Computed values

r2SCAN gives MgLaCuP2 in P3m1 a volume of 21 Å³/atom. PBEsol predicts that MnMgSe₂ in Cm (remark: not the ground state) has a volume of 25 Å³/atom. TM predicts that B2 GaCo in Pm3̄m has a volume of 11 Å³/atom. Experimentally, it has a volume of 11.98 Å³/atom (diffraction). r2SCAN gives WBi₂O₆ in Aea2 (under 6 GPa) a volume of 13 Å³/atom. In experiments on WBi2O6 (Pca21) at ambient pressure, the volume is 13.55 Å³/atom (diffraction).